Simulation summary

Cu₂SSe (space group P3m1, trigonal) / DFT-PBEsol / volume per atom 18 Å³ per atom
Fe₂CoNi₅ (space group P4/mmm, tetragonal) / EAM (force field) / volume per atom 11 Å³ per atom
Ga₂Al₂Se₃S (space group P3m1, trigonal), at a pressure of 1.5 GPa / PBE+D3(BJ) / volume per atom 23 Å³ per atom
InGaAsSb (space group Pmm2, orthorhombic) / DFT-PBEsol / volume per atom 28 Å³ per atom
ScSnInC₂ (space group P4̄m2, tetragonal) / TPSS / volume per atom 21 Å³ per atom
Sn₃S₂Se₄ (space group P3m1, trigonal) / PBE+D3(BJ) / volume per atom 25 Å³ per atom
Sb (space group Fm3̄m, cubic) / DFT-PBEsol / volume per atom 26 Å³ per atom [experiment: volume = 24.49 Å³/atom (diffraction)]
WMoSe₄ (space group P6̄m2, hexagonal) / PBE+D3(BJ) / volume per atom 20 Å³ per atom
WMoGe₂Si₂ (space group Cm, monoclinic), +1.2% biaxial strain parallel to (010) / PET-OMAD-S (machine-learned potential) / volume per atom 14 Å³ per atom
Zn₃Te₂S (space group Cmc2₁, orthorhombic) / MACE-MPA-0+D3(BJ) (machine-learned potential) / volume per atom 25 Å³ per atom
PbGeO₂ (space group P4/nmm, tetragonal) / DFT (LDA) / volume per atom 16 Å³ per atom
HfPtS₄ (space group P2/m, monoclinic), -4.5% uniaxial deformation along [001] / PBE+D3(BJ) / volume per atom 19 Å³ per atom